Computed values

With SevenNet-0 (machine-learned potential), we obtain for ScSbS (space group P4/nmm) a min. optical phonon freq. at Γ (imag. as negative) of 42.20 1/cm.

Calculations on TiNbSi2As2 (space group P4mm) with PBEsol yield a c33 of 311.6 GPa, a c44 of 102.2 GPa, a Poisson's ratio (Voigt–Reuss–Hill average) of 0.205, a longitudinal acoustic velocity (polycrystalline average) of 6.988 km/s, a transverse sound velocity vt of the polycrystalline aggregate of 4.258 km/s and a Debye characteristic temperature from elastic data of 560.7 K.

With CHGNet 0.3.0 (machine-learned potential), we obtain for CaF2-type nickel disilicide (-2.25% biaxial strain in the (110) plane) a V/N of 13.0 A^3/atom. Experiment gives unstrained NiSi2 (Fm-3m) a volume of 13.17 Å³/atom (diffraction).

Calculations on RuAu3 (space group Cmmm) with BEEF-vdW yield a computed bandgap energy of 0.00 eV.